compound & space group & system & functional & remark & result & experimental value \\
\hline
Mg3Sc4Se8 & C2/m & Co substituting for Mg (site 1 of 2), 1 in 6 & HSE06 & - & mean density of states in a window of roughly ±0.4 eV centred on E$_F$ 0.138 states/eV per atom & - \\
Ti2Rh4Ni2B & I4/mmm & - & PBEsol & - & mean atomic volume 12 A^3/atom & - \\
Cu$_4$Zn$_3$ & C2/m & - & HSE06 & - & calculated band-gap energy 0.0 eV & - \\
Zr$_3$Ni$_4$BiAsSb$_2$ & I222 & - & SevenNet-0 (machine-learned potential) & - & mean atomic volume 20 A^3/atom & - \\
D8m pentavanadium trisilicide & - & - & r2SCAN & - & mean atomic volume 13 A^3/atom & volume = 13.21 Å³/atom (diffraction) \\
CaScTiPt$_2$ & I$\bar{4}$m2 & (100) surface plane, 10.9 Å film & HISS & - & calculated band-gap energy 0.0 eV & - \\
Fe5Co3 & I4/mmm & (100) surface, 4.0 Å film & HISS & - & calculated band-gap energy 0.0 eV & - \\
Ge$_5$Si$_{11}$ & P3m1 & C at the Ge position (site 3 of 5), 1 in 20 & r2SCAN & - & calculated energy gap between occupied and unoccupied states 0.000 eV & - \\
MgAc$_2$O$_4$ & I4/mmm & (100) surface plane, 7.9 Å film & PBEsol & - & CBM depth below vacuum 1.5 eV & - \\
orthorhombic CaNbO$_3$ & - & (100) surface plane, 11.3 Å film & MS-PBEl & - & mean density of states in a window of roughly ±0.2 eV centred on E$_F$ 0.416 states/eV per atom & - \\
orthorhombic calcium zirconate & Pnma & - & LDA & - & calculated width of the largest electronic gap close to E$_F$ 3.986 eV; calculated energy gap between occupied and unoccupied states 3.986 eV & - \\
Sr$_2$In$_2$O$_5$ & C2/m & (100) surface plane, 14.4 Å film & r2SCAN & - & CBM depth below vacuum 2.3 eV & - \\
Ti$_2$NbAl$_9$ & I4/mmm & Hf at the Ti position, 1 in 8 & PBEsol & doubtful: it relaxed to a cell whose proportions differ from the given one's by over 8% & energy of substitution 0.1 eV & - \\
BaSr$_2$Pd$_2$ & Cmc2$_1$ & - & PBEsol & - & compression modulus 26 GPa & - \\
YPtAg$_2$ & I4/mmm & - & BEEF-vdW & - & mean density of states in a window of roughly ±0.4 eV centred on E$_F$ 0.304 states/eV per atom & - \\
SrV$_3$O$_8$ & C2/m & (110) surface plane, 9.3 Å film & r2SCAN & - & ionisation energy 5.6 eV & - \\
Cu$_2$Cr$_3$AsS$_8$ & R$\bar{3}$m & neutral As on the Cr site, 28-atom cell, from the pure elements & SevenNet-l3i5 (machine-learned potential) & - & E$_{form}$ 2.1 eV & - \\
Mg$_3$ScNi$_4$ & P4/mmm & - & BLYP & doubtful: it includes the strain energy of another functional's geometry & heat of formation -0.3 eV per atom & - \\
Ti$_2$IrGe$_2$ & C2/m & - & MS1 & - & mean density of states in a window of roughly ±0.4 eV centred on E$_F$ 0.584 states/eV per atom & - \\
Cs$_2$Sb$_2$Al$_2$O$_7$ & P$\bar{3}$m1 & - & PBEsol & - & mean atomic volume 19 A^3/atom & - \\
Pd$_{25}$Ge$_9$ & P$\bar{3}$ & Si at the Ge position (8-fold site), 1 in 9 & r2SCAN & - & mean density of states in a window of roughly ±0.4 eV centred on E$_F$ 0.408 states/eV per atom & - \\
epsilon-indium monoselenide & P$\bar{6}$m2 & 2D sheet, 1 layer & r2SCAN+D3(BJ) & - & CBM depth below vacuum 4.2 eV & InSe (layered, R3m): electron affinity = 4.45 eV (few layers) \\
YNb$_2$O$_6$ & C2/m & - & PBEsol & - & heat of formation -2.9 eV per atom & - \\
thallium manganese chloride & Pnma & (001) surface plane, 21.7 Å film & r2SCAN & - & highest spin magnetic moment among all atomic sites 4.534 μB & - \\